Computed values

| Formula | Space group | System | Theory | B0 [GPa] | measured |
|---|---|---|---|---|---|
| β-WB | Cmcm | - | r2SCAN meta-GGA | 360 | WB (I41/amd): bulk modulus = 381 GPa (powder, radial X-ray diffraction in a diamond anvil cell to 36 GPa) |
| SbGeSi₆ | R3 | - | DFT (PBEsol) | 72 | - |
| Pt₃Cd₂Cu | P3̄m1 | - | MACE-MPA-0 (machine-learned potential) | 160 | - |
| SrHOBr | P6₃mc | - | vdW-DF2 | 35 | - |
| In2Ga5N4As3 | Cm | - | PET-OMAD-S (machine-learned potential) | 102 | - |
| Co2HfSi2 | I4/mmm | at 2 GPa | DFT (PBEsol) | 216 | - |
| W2P3 | P-6m2 | - | HSE12s | 210 | - |
| La2YAlO6 | R-3 | - | DFT (PBEsol) | 154 | - |